According to HSE06, rhombohedral Ni₃O₈ (space group R3̄) has a theoretical energy gap of 0.00 eV.
At the SCAN+rVV10 level, fluorite-type In₂Au (+1.5% strain along [111], no Poisson relaxation) shows a theoretical energy gap of 0.00 eV. When unstrained In2Au (Fm-3m) is measured, the band gap is 0 eV (a metal, no gap).
According to HSE06, tetragonal MoCuO₄ (space group P4/nbm) has a theoretical energy gap of 0.00 eV.
According to vdW-DF-cx, triclinic C₄₆H₂₆Br₆N₈O₁₂ (space group P1̄) has a theoretical energy gap of 1.30 eV.